Calculated properties

| compound | space group | system | theory | remark | result | experiment |
|---|---|---|---|---|---|---|
| RhMoTi₃ | Cmcm, orthorhombic | - | r2SCAN | - | bulk modulus B_0 140 GPa | - |
| In2SbTe | P4/mmm | - | r2SCAN+rVV10 | - | bulk modulus B_0 55 GPa | - |
| Sn₅SbTe₄(101̄7) surface | R3̄m, rhombohedral | - | r2SCAN+rVV10 | - | work function Φ 4.50 eV | - |
| Sb₃Te₂ | P3̄m1, trigonal | wavelength: 633, thickness: 10 | r2SCAN | only rough, in a semimetal | ratio of the second-largest to the largest principal plasma energy 1 | - |
| Ta₂Te₄O₁₃ | Pc, monoclinic | - | r2SCAN | - | magnetization M 0.00 μB/atom | - |
| barium metatantalate (BaTa₂O₆) | Pbam, orthorhombic | - | r2SCANh | - | ε_∞ 4.30; frequency of the lowest Γ-point optical mode 51 cm-1; maximum zone-center phonon frequency with LO-TO splitting 864 cm-1 | - |
| SrGeO3 | R-3 | - | r2SCAN | - | bulk modulus B_0 139 GPa | SrGeO3 (Pm-3m): bulk modulus = 194 GPa (powder X-ray diffraction in a diamond anvil cell) |
| NiCa₂TeO₆ | P2₁/c, monoclinic | - | r2SCAN+U | - | r2SCAN+U BTE phonon MFP at 50% thermal conductivity accumulation at 300 K 31.2 nm; four-phonon contribution to the total scattering rate of heat-carrying phonons at 300 K (BTE, r2SCAN+U) 8.8 % | - |
| HgMg₂S₃ | Cmc2₁, orthorhombic | - | r2SCAN, of the electrons alone, at long wavelengths | - | optical anisotropy Δn 0.036; n 2.188 | - |
| cadmium metaarsenate (CdAs₂O₆) | P3̄1m, trigonal | - | DD-r2SCANH with spin-orbit coupling | - | theoretical VBM–CBM gap 5.41 eV | - |
| MnMgBi₂O₆(111) surface | P2₁/c, monoclinic | - | r2SCAN | - | γ_surf 1.16 J/m^2 | - |
| In₂CdGeSb₄ | I4̄2m, tetragonal | - | r2SCAN+rVV10 | - | magnetization M 0.00 μB/atom | - |
| Zn₄SeS₃ | R3m, rhombohedral | - | r2SCAN, from the elastic constants | - | longitudinal elastic wave velocity of the polycrystalline aggregate 5.19 km/s; S-wave velocity V_S of the polycrystalline aggregate 2.77 km/s; θ_D from the elastic constants C_ij 333 K | - |
| stannite SnFeCu₂Te₄ | - | - | r2SCAN | - | volumetric mass density 5.92 g/cm3; E_compound − E_competing phases 38 meV/atom; cohesive energy per atom 3.24 eV per atom | - |
| NaAsTe2 | C2 | - | r2SCAN+rVV10 | - | formation energy -0.42 eV per atom | - |
| Mg₅O₁₀As₂ | P1̄, triclinic | - | r2SCAN+U | - | rigidity modulus 43.7 GPa; Young's modulus of elasticity 108 GPa | - |
| LiTaTeO6 | R3 | - | r2SCAN+rVV10 | - | magnetization M 0.00 μB/atom | - |
| TaIBr₄ | P1̄, triclinic | - | HSEsol | - | theoretical smallest direct gap 2.59 eV; volumetric mass density 4.95 g/cm3; E_compound − E_competing phases 5 meV/atom | - |
| cadmium titanate (CdTiO₃) | Pna2₁, orthorhombic | - | r2SCAN | - | lattice thermal conductivity along the most conductive direction at 300 K (BTE, r2SCAN) 3.67 W m⁻¹ K⁻¹ | - |
| Ta₄CaO₁₁ | P6₃22, hexagonal | - | r2SCANh | - | theoretical VBM–CBM gap 4.95 eV | band gap = 4.5 eV (optical transmission) |
| double hexagonal close-packed praseodymium(101̄0) surface | - | - | r2SCAN | - | γ_surf 0.87 J/m^2 | - |
| Mo3Zn3N | Fd-3m | - | HSE06 | - | cutoff MFP giving half of the total lattice thermal conductivity at 300 K by the BTE with the HSE06 hybrid functional 46.6 nm; relative contribution of four-phonon processes to the scattering of heat-carrying modes at 300 K, from the Boltzmann transport equation with HSE06 4.9 % | - |
| RuMgLaBaO₆ | I4̄, tetragonal | - | r2SCAN | - | volumetric mass density 6.53 g/cm3; E_compound − E_competing phases 14 meV/atom; cohesive energy per atom 5.76 eV per atom | - |
| rocksalt niobium carbide | - | - | isotropic Eliashberg theory in r2SCAN | - | isotropic Eliashberg T_c 16.3 K | superconducting temperature = 10.1 K (NaCl type) |